{"formula": "Zn2SeS", "sg": "P-4m2", "case": "4 + 4 superlattice", "xc": "r2SCAN+D3(BJ)", "CBM effective mass [mₑ]": 0.16}
{"formula": "hexagonal NbIr3", "sg": "P63/mmc", "xc": "HISS+SOC", "theoretical band gap [eV]": 0.00}
{"formula": "monoclinic In2AlGaN2As2", "sg": "Pm", "case": "m/n superlattice, m = 1, n = 1", "xc": "DFT (PBEsol)", "mean density of states in a window of roughly ±0.4 eV centred on EF [states/eV per atom]": 0.105}
{"formula": "chalcopyrite AgInS2", "sg": "I-42d", "xc": "HSE06 hybrid DFT", "cell volume per atom [Å³/atom]": 24.8, "experimental value": "volume = 24.16 Å³/atom (diffraction)"}
{"formula": "Sc2Al", "sg": "P63/mmc", "xc": "DFT (PBEsol)", "mean density of states in a window of roughly ±0.4 eV centred on EF [states/eV per atom]": 1.133}
{"formula": "trigonal YBiO3", "sg": "P-3m1", "case": "m/n superlattice, m = 2, n = 2", "xc": "DFT (PBEsol)", "mean electronic dielectric constant ε∞": 6.122, "n∞ (orientational average)": 2.474, "refractive index difference ne − no": -0.074}
{"formula": "CoPdNi6Ge4", "sg": "P4mm", "case": "1 + 1 superlattice", "xc": "PET-OMat-S (machine-learned potential)", "elastic stiffness c44 [GPa]": 21.24, "Hill-averaged Poisson ratio": 0.399, "vL (polycrystal) [km s⁻¹]": 4.930, "transverse sound velocity vt of the polycrystalline aggregate [km s⁻¹]": 2.018, "Debye temperature from elastic constants [K]": 291.1}
{"formula": "monoclinic ordered SnSe0.5S0.5", "sg": "Pm", "case": "m/n superlattice, m = 3, n = 3", "xc": "rev-vdW-DF2", "cell volume per atom [Å³/atom]": 25.6}
{"formula": "rhombohedral PtZnO2", "sg": "R-3m", "xc": "MACE-MPA-0 (machine-learned potential)", "bulk modulus K [GPa]": 127}
{"formula": "ZrSnO4", "sg": "Pmmn", "case": "2 + 2 superlattice", "xc": "r2SCAN meta-GGA", "cell volume per atom [Å³/atom]": 11.4}
{"formula": "γ-molybdenum monocarbide", "sg": "P-6m2", "xc": "DFT-LDA", "mean density of states in a window of roughly ±0.4 eV centred on EF [states/eV per atom]": 0.237}
{"formula": "orthorhombic TiRu3Al2", "sg": "Cmmm", "xc": "vdW-DF", "mean density of states in a window of roughly ±0.4 eV centred on EF [states/eV per atom]": 0.689}
{"formula": "Ta2Pd5Ir5", "sg": "P2/m", "case": "1 + 1 superlattice", "xc": "LAK", "remark": "doubtful: it includes the strain energy of another functional's geometry", "formation energy [eV atom⁻¹]": -0.20}
{"formula": "Te2Se", "case": "two-dimensional structure, parallel bilayer, Te-on-Te stacking", "xc": "HSE12s", "remark": "doubtful: a label or description may not fit the structure that was computed", "theoretical band gap [eV]": 0.66}
{"formula": "cubic strontium titanium oxide", "xc": "r2SCAN meta-GGA", "cell volume per atom [Å³/atom]": 12.0, "experimental value": "volume = 11.91 Å³/atom (diffraction)"}
{"formula": "rhombohedral Hg2Cd2S2TeSe", "sg": "R3m", "case": "m/n superlattice, m = 1, n = 1", "xc": "MACE-MPA-0 (machine-learned potential)", "cell volume per atom [Å³/atom]": 30.2}